Calculated properties

formula	space group	system	theory	remark	result	measured
triclinic AlGa3TeSeS2	P1	P1 atomic arrangement with 50% mixed pairs	HSE12s	-	calculated E_gap 1.87 eV	-
hexagonal ScAgSi	P-62m	-	r2SCAN meta-GGA	-	formation energy -0.58 eV atom⁻¹	-
tetragonal Nb8Ni	I4/mmm	-	GFN1-xTB (tight binding)	-	average volume per atom 18.7 Å³/atom	-
hexagonal CsYbSe2	P63/mmc	-	PBE0	4f levels left out	calculated minimum vertical band gap 4.086 eV	-
NaBa2Sr2B3N6	Fmmm	-	DFT (PBEsol)	-	formation energy -1.08 eV atom⁻¹	-
triclinic AgAlGeS4	P1	-	mBJ	-	strong-absorption edge at α = 10 × 10⁴ cm⁻¹ 3.010 eV; optical reflectance for 589 nm light 18.64 %; n(589 nm) 2.512; absorption index k at 589 nm 0.129; n(193 nm) 2.593; absorption index k at 193 nm 1.197	-
ZnSnP2	Aem2	-	DFT (PBEsol)	-	formation energy -0.16 eV atom⁻¹	ZnSnP2 (I-42d): formation enthalpy = -86.6 kJ/mol
hcp Mg	P63/mmc	biaxial ε_∥ = +1%, (0001) plane	TPSS	-	mean Fermi velocity ⟨v_F⟩ 10.13 10⁵ m/s	-
AlIn2Sb3	Imm2	+1% uniaxial strain along [100]	CHGNet 0.3.0 (machine-learned potential)	doubtful: it relaxed to a cell whose proportions differ from the given one's by over 8%	average volume per atom 28.5 Å³/atom	-
WNi2	I4/mmm	-	r2SCAN+rVV10	-	formation energy 0.03 eV atom⁻¹	-
monoclinic Ta2SnO6	C2/m	biaxial ε_∥ = -0.8%, (001) plane	r2SCAN meta-GGA	-	maximum first-shell bond length around tin 2.491 angstrom; strain component in the direction normal to (001) 0.789 %	-
tetragonal C12H36Br2P4Tc	I-42m	-	rVV10	-	average volume per atom 9.6 Å³/atom	-
hexagonal Al2SeS	P-6m2	-	DFT-LDA	-	stiffness matrix element C13 10.38 GPa; stiffness matrix element C33 36.81 GPa; stiffness matrix element C44 8.06 GPa; ν_H 0.256	-
Mn5Si3	P63/mcm	+1% biaxial strain in the (0001) plane	r2SCAN meta-GGA	-	average volume per atom 11.1 Å³/atom	unstrained Mn5Si3 (P63/mcm): volume = 12.38 Å³/atom (diffraction)
tetragonal LaSnO	P4/nmm	-	MACE-MPA-0 (machine-learned potential)	-	G_Hill 19.47 GPa; isotropic Young's modulus in the Voigt–Reuss–Hill (VRH) scheme 53.04 GPa; stiffness matrix element C11 109.2 GPa; stiffness matrix element C12 43.96 GPa; stiffness matrix element C13 42.89 GPa; stiffness matrix element C33 100.6 GPa	-
monoclinic Fe3Co6Ni2Pd4	Cm	Cm atomic arrangement with 67% mixed pairs	DFT (PBEsol)	-	average volume per atom 11.9 Å³/atom	-